Computed values

RbBiTi$_2$O$_6$ (R3m) by r²SCAN => magnetic moment 0.00 μB/atom
MgBCH (P2/m) by r²SCAN => theoretical least direct gap 2.39 eV
LiSiS (P-3m1) by r2SCAN+rVV10 => density 2.01 g/cm³, energy above competing phases 98 meV/atom, cohesive energy 4.08 eV/atom
Li$_2$B$_3$N$_3$I$_2$ (P321) by a fit to the RPA's screening (on r2SCAN's bands) => inverse range of the screening 1.21 Å⁻¹
LiCa$_3$N (Pm-3m) by r²SCAN => volume 24.8 Å³/atom
In2O2(CO3) (Cm) by HSE => formation energy -1.48 eV/atom
θ-CuAl$_2$ (I4/mcm), compare: structure by GGA-PBEsol => volume in PBEsol 14.45 Å³ per atom, formation energy in PBEsol -0.174 eV per atom [experiment: volume = 14.96 Å³/atom (diffraction), formation enthalpy = -9.75 kcal/mol (298 K)]
ZrSiSe (P4/nmm) by rev-vdW-DF2 => formation energy -1.14 eV/atom
YRh$_3$Si$_2$ (Imma) by r2SCAN+rVV10 => volume 15.6 Å³/atom
orthorhombic PrGaO$_3$ by r²SCAN (remark: 4f moments left out) => magnetic moment 0.00 μB/atom
ThPtSi (I4$_1$md) by r2SCAN, Reuss's bound at 300 K => Reuss bulk modulus at 300 K by r2SCAN 143.2 GPa
RbInSiO$_4$ (Pna2$_1$) by r2SCAN+rVV10 => formation energy -2.40 eV/atom
Hf$_2$SnC MAX phase by r²SCAN => volume 17.3 Å³/atom
RbPS$_3$ (R3m) by r2SCAN+rVV10 => magnetic moment 0.00 μB/atom
Ca2YNbO6 (R3) by GGA-PBEsol => formation energy -3.18 eV/atom
YbCu$_2$Al$_2$ (I4/mmm) by r²SCAN => volume 17.1 Å³/atom
Si$_2$OI$_2$ (C2/m) by r2SCAN+D4 => holes' least distance to the next band, among the states near their edge 1.34 eV, hole mass in the lightest direction 0.16 mₑ, hole mass in the heaviest direction 1.27 mₑ, holes' distance to the next band at their edge 1.62 eV, mean hole mass within the layers 0.28 mₑ
Cs$_3$GaS$_3$ (C2/m), temperature: 300 by Boltzmann equation in r2SCAN => mean lattice thermal conductivity at 300 K by the Boltzmann equation in r2SCAN 0.57 W/(m K)
AgS (P32) by r²SCAN => theoretical band gap 1.17 eV
Sr(SCN)$_2$ (C2/m) by r²SCAN (remark: without LO-TO splitting) => highest zone-center phonon 2105 cm-1
antiperovskite Sc$_3$InC by r²SCAN (remark: only rough, in a semimetal) => ratio of the second-greatest to the greatest of the three principal plasma energies 1
SrNb$_2$O$_6$ (P-3) by HSE => magnetic moment 0.00 μB/atom
PtCaH₂ (P4/mmm) by r²SCAN => magnetic moment 0.00 μB/atom
Hg2IF3 (P3m1) by r2SCAN+D4 => volume 19.7 Å³/atom